Compound & Space group & System & experiment & Theory & Result \\
\hline
BaSrTi2O6 & P4/mmm & on the lattice of BaSrHf2O6 & BaSrTi2O6 (alloy, Pm-3m): smallest direct gap = 3.96 eV (film, optical transmittance) & GGA-PBE & theoretical smallest direct gap 1.656 eV \\
Co7Cu3 & Amm2 & +1% uniaxial strain along [010] & - & PET-OMat-S (machine-learned potential) & volume 11.2 Å³/atom \\